r2SCAN+rVV10 gives BiAlBr6 (P-1) a calculated VBM–CBM gap of 3.0 eV.

DFT-r2SCAN predicts that monoclinic CaYbH4 (P21/m) has a calculated VBM–CBM gap of 0.5 eV.

DFT-r2SCAN gives MgTa3H6 (P-3m1) a calculated VBM–CBM gap of 0.0 eV.

DFT-HSE06 gives K2Na3AuO4 (C2/m) a calculated VBM–CBM gap of 3.3 eV.

DFT-HSE06 predicts that orthorhombic Sr2ZnP2 (Pmmn) has a calculated VBM–CBM gap of 1.1 eV.

In experiments on MgAl2S4 (Pnma), the optical gap is 4.33 eV (at 13 K, by optical absorption, on a single crystal). DFT-HSE06 gives MgAl2S4 (Pmn21) a calculated VBM–CBM gap of 4.2 eV.

DFT-PBE gives rhombohedral Cs2Tl3Bi3 (R3m) a calculated VBM–CBM gap of 0.0 eV.

DFT-r2SCAN gives cubic PaO2H (Fm-3m) a calculated VBM–CBM gap of 0.9 eV.

DFT-PBE predicts that trigonal YGaF6 (P-31c) has a calculated VBM–CBM gap of 6.5 eV.

evGW0 gives MgPtO3 (R-3) a calculated VBM–CBM gap of 4.1 eV.

DFT-HSE06 predicts that MgAl2H8 (P2) has a calculated VBM–CBM gap of 4.8 eV.

r2SCAN+rVV10 gives Heusler Ni2VGa a calculated VBM–CBM gap of 0.0 eV.

DFT-r2SCAN gives orthorhombic CrBrCl (Pmn21) a calculated VBM–CBM gap of 1.1 eV.

r2SCAN+rVV10 predicts that trigonal Pm3Ac2As2S2 (P-3m1) (remark: 4f levels left out) has a calculated VBM–CBM gap of 0.0 eV.

DFT-PBE predicts that orthorhombic La2IrSi2 (Pbam) has a calculated VBM–CBM gap of 0.0 eV.

DFT-r2SCAN predicts that Lu2NSeF (P3m1) has a calculated VBM–CBM gap of 3.0 eV.